Calculated properties

formula, space group, system, method, remark, result, observed
ordered In0.2Ga0.4Al0.4N, "Cm, no. 8", -, optB88-vdW, doubtful: it includes the strain energy of another functional's geometry, formation energy -0.88 eV per atom, -
Ti2V4TaNbSi8, Amm2, -, PET-MAD-S 1.6 (machine-learned potential), doubtful: it relaxed to a cell whose proportions differ from the given one's by over 8%, shear modulus (Hill average) 81.06 GPa; Young's modulus (Hill average) 207.5 GPa; highest zone-centre vibration of the computed cell 441.8 cm⁻¹; Poisson's ratio (Hill average) 0.280; longitudinal speed of sound in a polycrystal 6.714 km/s; transverse speed of sound in a polycrystal 3.711 km/s, -
GaAlNP, "R3m, no. 160", "(11-20) slab, 7.0 Å film", DFT-PBE, -, electron affinity 4.10 eV, -
Au5CuSn6, "P-3m1, no. 164", -, DFT-PBEsol, -, lowest optical phonon at the zone centre (negative if imaginary) 29.66 cm⁻¹, -
disilicon carbide (Si2C), "C2221, no. 20", -, DFT-PBEsol, -, calculated band gap 0.00 eV, -
Zn3Hg3S4Se2, "P1, no. 1", -, r2SCAN+D3(BJ)-ATM, -, energy of mixing from Hg3S2Se and Zn3S2Se in the Cm structure 17.60 meV/atom, -
WMoC, Pna21, -, MACE-MPA-0 (machine-learned potential), -, volume 12.6 Å³ per atom, -
V2MoRu, "Fm-3m, no. 225", "neutral vacant Ru site (Va_{Ru}), 32-atom cell, from the pure elements", DFT (LDA), doubtful: it includes the strain energy of another functional's geometry, formation energy 3.92 eV, -
indium(II) telluride (InTe), -, "neutral vacant In site (VIn) in a sheet, 36-atom cell, Te-rich", MACE-MPA-0 (machine-learned potential), -, formation energy 0.98 eV, -
Re2Cr, P-3m1, "(0001) surface, 19.7 Å film", DFT-PBEsol, doubtful, density of states within about 0.2 eV of the Fermi level 1.087 states/eV per atom, -
ordered W0.5Mo0.5S1.25Se0.75, "Cm, no. 8", "2D slab, 2 layers", DFT (LDA), doubtful, electron affinity 4.10 eV, -
Ta2BP, R-3m, "(11-20) surface, 10.0 Å film", DFT-PBEsol, -, density of states within about 0.2 eV of the Fermi level 0.378 states/eV per atom, -
rutile SnO2, P42/mnm, -, SevenNet-0+D3(BJ) (machine-learned potential), -, formation energy -1.80 eV per atom, formation enthalpy = -580 kJ/mol (rutile)
ordered CoGe0.5Si0.5, "P21, no. 4", "(100) slab, 13.4 Å film", MACE-MPA-0 (machine-learned potential), -, surface energy 1.42 J/m², -
zinc-blende gallium mononitride, -, "(110) slab, 15.9 Å film", HSE06@PBE, -, calculated band gap 2.81 eV, "bulk GaN (zinc blende, F-43m): band gap = 3.28 eV (direct)"
BeZnO2, "P3m1, no. 156", -, DFT-PBE, -, formation energy -1.92 eV per atom, -
CoNi3Pd4, "R-3m, no. 166", -, DFT-PBEsol, -, volume 12.7 Å³ per atom, -
Al2GaPAs2, "Imm2, no. 44", "(100) slab, 4.0 Å film", DFT-PBE, doubtful: it includes the strain energy of another functional's geometry, surface energy 0.56 J/m², -
ThPt2, Fd-3m, "neutral Th-on-Pt antisite, 24-atom cell", DFT-PBEsol, -, density of states within about 0.4 eV of the Fermi level 0.840 states/eV per atom, -
indium metal (In), "I4/mmm, no. 139", "(001) slab, 18.3 Å film", PW91, -, work function 3.96 eV, In (I4/mmm): work function = 4.02 eV
KCu4S3, "P4/mmm, no. 123", "neutral vacant K site (VK), 32-atom cell", DFT-PBEsol, -, mean outward shift of the defect site's first shell of neighbours -0.003 Å; largest shift of a host atom 0.044 Å, -
ordered Sn0.5Ge0.5SSe, "Pm, no. 6", "2D slab, 2 layers", rev-vdW-DF2, doubtful, electron affinity 5.68 eV, -
ferroelectric sodium nitrite, -, -, DFT (LDA), -, volume 12.2 Å³ per atom, "volume = 13.00 Å³/atom (30 K, diffraction)"
Ge2SiH, -, "2D slab, with Cl for the outermost H", DFT-r2SCAN, -, electron affinity 5.01 eV, -